Simulation summary

| crystal | space group | system | functional | mean atomic volume [Å^3/atom] | measured |
|---|---|---|---|---|---|
| Co3Mo | #139 | - | PBEsol | 11.2 | Co3Mo (P63/mmc): volume 11.69 Å³/atom (diffraction) |
| AsTi6Zn2 | #189 | - | PBEsol | 15.8 | - |
| GeFBr | Pmn21 | - | rVV10 | 21.8 | - |
| ordered Mg0.5Cd0.5SnP2 | #82 | - | r2SCAN | 25.2 | - |
| SeSr3Te2 | #12 | - | vdW-DF-cx | 34.2 | - |
| AuCuGa2O4 | #187 | under 4 GPa | MACE-MPA-0 (machine-learned potential) | 11.7 | - |
| NTa2 | #194 | - | PBEsol | 13.2 | - |
| Ge2SSnTe2 | #156 | under 4 GPa | PBEsol | 23.6 | - |
| BaPtSnZn2 | #107 | - | PET-OMat-S (machine-learned potential) | 24.1 | - |
| ZrPdCuSn | F-43m | - | PET-MAD-S 1.6 (machine-learned potential) | 17.2 | - |
| Mg2PbS4Sn | #10 | - | HSE06 | 21.6 | - |
| FeIr2Mo | #119 | - | PET-OMat-S (machine-learned potential) | 13.7 | - |